Calculated properties

Formula; Space group; Case; measured; Theory; Volume per atom [A^3/atom]
BaHfTe2Se; Pnma; -; -; r²SCAN+rVV10; 31.7
aluminum metaborate; #44; -; -; r2SCAN; 14.3
Cs2 F6 Hg1 Pb1; #225; -; -; r2SCAN; 23.5
Bi1 Cu1 F6; #163; -; -; r2SCAN; 14.2
RuBe2; Amm2; no spin; -; r2SCAN; 9.9
Cs2BiAuBr6; Fm-3m; -; -; r2SCAN; 36.3
Na15U2P3; P-3m1; -; -; r2SCAN; 35.6
B1 Hg1 Li1 O3; #2; -; -; PBEsol; 12.3
Nb6RhAu; Pm-3; -; -; PBE; 17.6
Eu3 Sn1; #221; -; -; r2SCAN; 32.0
O8 Sc1 Ta1 Zr2; #121; -; -; r2SCAN; 11.1
Fe1 O8 Sn6 Zn1; #216; -; -; r²SCAN+rVV10; 15.0
I1 Ir1 Te1; #59; -; -; r²SCAN+D4; 28.9
K2AgSbS4; I-4; -; K2AgSbS4 (Pnn2): volume 27.04 Å³/atom (diffraction); r2SCAN; 28.4
K1 La1 S4 Si1; #4; -; -; r2SCAN; 26.3
NiInCl3; P63/mmc; -; -; r²SCAN+U+rVV10; 23.2